First-principles data

With DFT (r2SCAN), we obtain for Ca7Bi3O2 (I4/mmm) a lowest optical phonon at the zone centre (negative if imaginary) of 46.14 cm⁻¹.
Calculations on In5AlP4As2 (No. 156) (+3% equibiaxial strain in (11-20)) with GFN1-xTB (tight binding) yield a volume of 26.8 Å³ per atom.
With AM05, we obtain for ThCr2Si2-type BaRu2As2 a density of states within about 0.2 eV of the Fermi level of 0.350 states/eV per atom.
Calculations on Al4Zr3C6 (No. 166) with OFR2 yield a density of states within about 0.4 eV of the Fermi level of 0.162 states/eV per atom.
With SevenNet-l3i5 (machine-learned potential), we obtain for Cu3AuLi6 (No. 5) a shear modulus (Hill average) of 13.85 GPa, a Young's modulus (Hill average) of 37.46 GPa, a Poisson's ratio (Hill average) of 0.352, a longitudinal speed of sound in a polycrystal of 3.463 km/s, a transverse speed of sound in a polycrystal of 1.653 km/s and an elastic Debye temperature of 229.3 K.
With DFT (PBEsol), we obtain for Ca2Co3Au (No. 166) an elastic constant C11 of 173.3 GPa, an elastic constant C12 of 85.60 GPa, an elastic constant C13 of 63.75 GPa, an elastic constant C33 of 167.6 GPa, an elastic constant C44 of 47.89 GPa and a Poisson's ratio (Hill average) of 0.303.
Calculations on NbCo3Al2 (No. 123) with DFT (r2SCAN) (remark: without LO-TO splitting) yield a top optical phonon of 397 cm⁻¹.
With DFT (r2SCAN), we obtain for CsMnFeO6 (No. 149) a volume of 15.3 Å³ per atom.
Calculations on ordered AlP0.75As0.25 (No. 160) with DFT (LDA) (remark: without LO-TO splitting) yield a top optical phonon of 463 cm⁻¹.
Calculations on V8Cd (No. 139) with SCAN+rVV10 yield a density of states within about 0.2 eV of the Fermi level of 1.238 states/eV per atom.
With DFT (r2SCAN), we obtain for YLuSi2O7 (No. 5) a hole mass (harmonic mean over directions) of 2.548 m_e.
With DFT (PBEsol), we obtain for ordered Ta0.5Nb0.5N (No. 44) (-1% equibiaxial strain in (001)) (remark: doubtful) a mean electronic relative permittivity of 22.13 and a long-wavelength refractive index (mean over directions) of 4.704.
With r²SCAN+D3(BJ), we obtain for C8H16N2O8S2 (No. 2) (at 2 GPa) (remark: without LO-TO splitting) a top optical phonon of 3402 cm⁻¹.
With DFT (r2SCAN), we obtain for DyLi2Pb (No. 225) a volume of 20.9 Å³ per atom.
Calculations on Mn3CoAl4 (P4/mmm) with MACE-MPA-0 (machine-learned potential) (remark: without LO-TO splitting) yield a top optical phonon of 320 cm⁻¹.
With DFT (LDA), we obtain for NaScTe2 (P63/mmc) a hole mass (harmonic mean over directions) of 0.241 m_e.
With MS1, we obtain for Cu2SrSnSe4 (No. 121) (remark: doubtful: it relaxed to a cell whose proportions differ from the given one's by over 8%) a calculated band gap of 0.39 eV.
Calculations on ordered Ga0.375Al0.625P0.125As0.875 (No. 160) (at 4.5 GPa) with DFT (r2SCAN) yield a hole mass (harmonic mean over directions) of 0.276 m_e.
With hybrid DFT (HSE06), we obtain for Mg2AuInS4 (No. 121) (+3% equibiaxial strain in (001)) a volume of 23.6 Å³ per atom.
With hybrid DFT (HSE06), we obtain for chalcopyrite CuBS2 a volume of 14.1 Å³ per atom.
With MACE-MPA-0 (machine-learned potential), we obtain for Cu5Hg (No. 65) a volume of 13.6 Å³ per atom.
With DFT (PBEsol), we obtain for TiPt2Al5 (No. 139) (+1.2% axial strain in the [100] direction) a density of states within about 0.2 eV of the Fermi level of 0.309 states/eV per atom, an energy relative to the unstrained cell of 1.205 meV/atom and a uniaxial stress, positive in tension of 2.073 GPa.
With DFT (PBEsol), we obtain for NaAg2ScCl6 (No. 146) a bulk modulus of 35 GPa.
Calculations on CsYbF3 (No. 221) with hybrid DFT (HSE06) (remark: 4f levels left out) yield a calculated smallest direct gap of 9.473 eV and a median energy of the optical transitions of 15.94 eV.
With DFT (r2SCAN), we obtain for LaRuIrAsP (No. 21) a density of states within about 0.2 eV of the Fermi level of 0.407 states/eV per atom.
With SevenNet-0+D3(BJ) (machine-learned potential), we obtain for C12H12S4 (No. 14) (at 2 GPa) a volume of 8.8 Å³ per atom. When C12H12S4 (P21/c) at ambient pressure is measured, the volume is 10.66 Å³/atom (296 K, diffraction).
Calculations on CaYB2Se6 (No. 148) with OFR2 (remark: doubtful: the average over energy may be far from the value at the Fermi level itself, and can even change the other way) yield a density of states within about 0.2 eV of the Fermi level of 0.711 states/eV per atom.
Calculations on Al3S4 (No. 12) with DFT (LDA) yield a volume of 16.9 Å³ per atom.
With PET-OMAD-S (machine-learned potential), we obtain for CaIn2CdCl6 (No. 146) an elastic constant C44 of 9.78 GPa, a Poisson's ratio (Hill average) of 0.370, a longitudinal speed of sound in a polycrystal of 3.185 km/s, a transverse speed of sound in a polycrystal of 1.445 km/s and an elastic Debye temperature of 160.0 K.
Calculations on C13H10N4Te5 (No. 5) (+0.75% equibiaxial strain in (010)) with RS-DDH yield a calculated band gap of 2.52 eV.
With DFT (r2SCAN), we obtain for α-Li3N (-1% equibiaxial strain in (0001)) an energy relative to the unstrained cell of 1.167 meV/atom and a mean in-plane stress, positive in tension of -1.740 GPa.
Calculations on CaCu3O4 (No. 223) with DFT (r2SCAN) yield a density of states within about 0.4 eV of the Fermi level of 0.393 states/eV per atom.